Calculated properties

NaSr2(SO4)(SeO4)(OH) (space group P3121) | r²SCAN | formation energy per atom: -1.97 eV per atom
CsIr4Ge3 (space group P4/mmm) | r2SCAN+rVV10 | magnetization M: 0.00 μ_B/atom
Li$_2$O$_2$Sr (space group No. 164) | r²SCAN | magnetization M: 0.00 μ_B/atom
La3Cu2Sb4 (space group I-42d), (310) surface | r²SCAN | surface energy per unit area: 0.86 J/m²
pyrite-type GeN$_2$ | HSE | calculated band-gap energy: 3.86 eV
BiF$_6$In (space group No. 26) | HSE | calculated band-gap energy: 4.81 eV
Cs2Ba4CuZn4Si29 (space group I-4) | r²SCAN | average energy of a set of vacancies: 2.11 eV
Ni$_3$Sb (space group No. 59) | r²SCAN | bulk elastic modulus: 188 GPa
BiIn2SbS6 (space group Pmn21) | r2SCAN+rVV10 | magnetization M: 0.00 μ_B/atom
CaCu5-type Cu$_5$Sr (space group No. 191) | r²SCAN | magnetization M: 0.00 μ_B/atom
CsLiMg2Te3 (space group P2221) | r2SCAN+rVV10 | bulk elastic modulus: 24 GPa
Mo$_6$NaSb$_2$ (space group No. 139) | r²SCAN | formation energy per atom: -0.04 eV per atom
Ag$_5$Bi$_4$S$_9$ (001) surface (space group No. 139) | r2SCAN+rVV10 | surface energy per unit area: 0.52 J/m²
SeSi$_6$ (space group No. 119) | HSE | calculated min. direct gap: 0.78 eV | calculated band gap with SOC: 0.77 eV
Ni$_9$O$_{12}$Rh$_2$ (11-2) surface (space group No. 12) | r2SCAN+U | ionisation energy: 5.13 eV
KFeO2 (space group C2/c) | r2SCAN+U | calculated min. direct gap: 2.92 eV
manganese pyroarsenate (Mn$_2$As$_2$O$_7$) (space group No. 5) | r²SCAN | average volume per atom: 12.6 Å³ per atom [observed: Mn2As2O7 (C2/m): volume = 12.57 Å³/atom (295 K, diffraction)]
GePb$_2$Y (space group No. 63) | r²SCAN | calculated band-gap energy: 0.00 eV
C$_{12}$In$_7$Nb$_{12}$Ta$_{12}$ (0001) surface (space group No. 187), slab: large | RPBE | CO adsorption energy (RPBE): -0.02 eV
B$_{27}$Hf$_{12}$Rb (space group No. 191) | r²SCAN | E$_{surf}$ for the lowest-energy termination of the most easily formed face: 0.20 J/m² | work function of the most stable termination of the lowest-energy surface: 2.33 eV
BeCu$_2$S$_2$Se$_2$Si (space group No. 7) | HSE | average volume per atom: 18.3 Å³ per atom
Hf$_{26}$N$_{35}$ (space group No. 12) | r²SCAN | formation energy per atom: -1.82 eV per atom
niobium(V) oxide (Nb$_2$O$_5$) (space group No. 12) | r2SCAN+rVV10 | formation energy per atom: -2.79 eV per atom [observed: Nb2O5 (phase not stated): formation enthalpy = -1940 kJ/mol (298 K)]
TiZnGa2 (space group P42/mmc) | r²SCAN | shear elastic modulus: 78 GPa | Young's modulus: 191 GPa